Computed values

Calculations on ordered Mg0.5Zn0.5SiP2 in I-4, #82 with HLE16 yield a reciprocal of the direction-averaged inverse hole effective mass of 0.431 m_e.

Calculations on Tl2HSeBr in P21/m (+2.4% biaxial strain in the (001) plane) with r2SCAN (remark: without LO-TO splitting) yield a maximum zone-center phonon frequency (no LO-TO splitting) of 2346 cm⁻¹.

Calculations on NbRu2 in P6_3/mmc, #194 with PET-OMat-S (machine-learned potential) (remark: without LO-TO splitting) yield a maximum zone-center phonon frequency (no LO-TO splitting) of 201 cm⁻¹.

With PET-OMAD-S (machine-learned potential), we obtain for ScInS2 in R-3m, #166 a lowest zone-center optical phonon frequency (negative if imaginary) of 51.43 cm⁻¹.

Calculations on Hf2AlN in R-3m, #166 with HSE06 yield a bulk modulus B0 of 160 GPa.

Calculations on Ca3Cd2Cu2As4 in P-3m1, #164 with PBEsol yield an isotropic shear modulus μ (Hill approximation) of 39.94 GPa, a Young's modulus (Voigt–Reuss–Hill average) of 99.00 GPa, a C11 of 140.7 GPa, a C12 of 46.10 GPa and a C13 of 33.25 GPa.

With PET-MAD-S 1.6 (machine-learned potential), we obtain for In4AlSb5 in Imm2 a mean atomic volume of 34 Å³/atom.

With DD-RSH-CAM, we obtain for CdBe3S3Se in Pmm2, #25 (uniaxial strain ∥ [100]: +3%, transverse dimensions constant) a calculated band gap of 4.1 eV.

Calculations on ordered In0.125Ga0.125Al0.75N in P3m1, #156 with PBEsol (remark: doubtful) yield a static εr of 10.

Calculations on BaTa2O6 in C2/m, #12 with r2SCAN (remark: without LO-TO splitting) yield a maximum zone-center phonon frequency (no LO-TO splitting) of 851 cm⁻¹.

With SevenNet-0 (machine-learned potential), we obtain for CdMg3S4 in Pmm2 a mean atomic volume of 24 Å³/atom.

Calculations on BaSr2Zn3O6 in C2, #5 (under 3 GPa) with r2SCAN yield a cell length a of 9.946 Å, a cell parameter along the b axis of 5.674 Å, a c of 6.479 Å, a ρ_calc of 5.495 g/cc, a ⟨dNN⟩ of 2.049 Å and a minimum first-shell distance around Zn of 1.895 Å.

Calculations on Mg4LaGa3 in P4/mmm, #123 with HSE06 yield a near-Fermi-level density of states (DOS, window half-width ≈ 0.2 eV) of 0.312 states/eV per atom.

Calculations on Ge2N2O in I4/mmm, #139 with PBEsol yield a near-Fermi-level density of states (DOS, window half-width ≈ 0.2 eV) of 0.128 states/eV per atom.

With r2SCAN, we obtain for Mo3CuAl2 in P2/m, #10 a near-Fermi-level density of states (DOS, window half-width ≈ 0.2 eV) of 0.486 states/eV per atom, a ħω_p (directional average) of 5.625 eV and an orientation-averaged ρλ product of 10.25 10⁻¹⁶ Ω m².

Calculations on CsTlIn2I4 in P2/m with AM05 yield an E_form of -1.0 eV per atom.

Calculations on HfSe2 in Fddd, #70 with r2SCAN yield an E_form of -1.5 eV per atom.

With PBEsol, we obtain for Ru2PtPd in P4/mmm, #123 a near-Fermi-level density of states (DOS, window half-width ≈ 0.2 eV) of 1.500 states/eV per atom, a Fermi velocity averaged over the Fermi surface of 3.699 10⁵ m/s, an isotropic shear modulus μ (Hill approximation) of 144.4 GPa, a Young's modulus (Voigt–Reuss–Hill average) of 372.3 GPa, a C11 of 453.6 GPa and a C12 of 197.7 GPa.

With PBEsol, we obtain for Mo in Im-3m, #229 (uniaxial [110] strain of -1%) a near-Fermi-level density of states (DOS, window half-width ≈ 0.2 eV) of 0.615 states/eV per atom, a Fermi velocity averaged over the Fermi surface of 8.055 10⁵ m/s, a ħω_p (directional average) of 8.882 eV, an orientation-averaged ρλ product of 5.823 10⁻¹⁶ Ω m², a strain energy of 1.650 meV atom⁻¹ and a σ (uniaxial, tension positive) of -3.264 GPa. Experiment gives Mo (Im-3m) a product of resistivity and mean free path of 7.7 10⁻¹⁶ Ω m² (film, 295 K, by Fuchs' model, Fuchs-Sondheimer fit of resistivity against thickness). Experiment gives unstrained Mo (Im-3m) a plasma energy of 7.46 eV (Drude fit by eye to infrared optical constants).

With PET-OMat-S (machine-learned potential), we obtain for rock salt CrC (+0.8% biaxial strain parallel to (110)) (remark: without LO-TO splitting) a maximum zone-center phonon frequency (no LO-TO splitting) of 414 cm⁻¹.

With r2SCAN+rVV10, we obtain for CaZrHf2O7 in C2, #5 (+2% biaxial strain parallel to (001)) a mean atomic volume of 15 Å³/atom.

Calculations on Ti3Te2 in I4/mmm with LDA yield a mean atomic volume of 21 Å³/atom.

With r2SCAN, we obtain for Al2InP3 in P6_322, #182 (-3.6% biaxial strain parallel to (10-10)) (remark: doubtful) a lowest zone-center optical phonon frequency (negative if imaginary) of -52.31 cm⁻¹.

Calculations on ordered Mg0.2Zn0.8Te in I-4m2, #119 with PET-MAD-S 1.6 (machine-learned potential) yield a lowest zone-center optical phonon frequency (negative if imaginary) of 39.05 cm⁻¹.

With WC, we obtain for Zr2VC3 in I4/mmm, #139 (in the unit cell of Zr2TiC3) a near-Fermi-level density of states (DOS, window half-width ≈ 0.2 eV) of 0.425 states/eV per atom.

With PBEsol, we obtain for ordered Ba0.5Ca0.5F in R-3m, #166 a lowest zone-center optical phonon frequency (negative if imaginary) of 106.2 cm⁻¹.

Calculations on Hf2TaSe4Te2 in P3m1 (-0.5% uniaxial strain along [1-100]) with HSEsol+SOC yield a calculated band gap of 0.0 eV.

With r2SCAN, we obtain for RbSeO4 in P-1, #2 (remark: doubtful: it relaxed to a cell whose proportions differ from the given one's by over 8%; without LO-TO splitting) a maximum zone-center phonon frequency (no LO-TO splitting) of 962 cm⁻¹.

With r2SCAN, we obtain for Zr6Ta3Ir2Rh in Cmmm, #65 (+2.25% biaxial strain parallel to (100)) a near-Fermi-level density of states (DOS, window half-width ≈ 0.4 eV) of 0.835 states/eV per atom, a strain energy of 13.29 meV atom⁻¹ and a mean biaxial stress (tension positive) of 4.835 GPa.

With PET-OMat-S (machine-learned potential), we obtain for ScPtAu in I4mm, #107 a C44 of 49.65 GPa and a νH of 0.367.

Calculations on In5N4As in I-4m2, #119 with PET-OMAD-S (machine-learned potential) yield a mean atomic volume of 18 Å³/atom.

Calculations on LaZnSbN in R3m, #160 with MACE-MPA-0 (machine-learned potential) yield a lowest zone-center optical phonon frequency (negative if imaginary) of 59.95 cm⁻¹.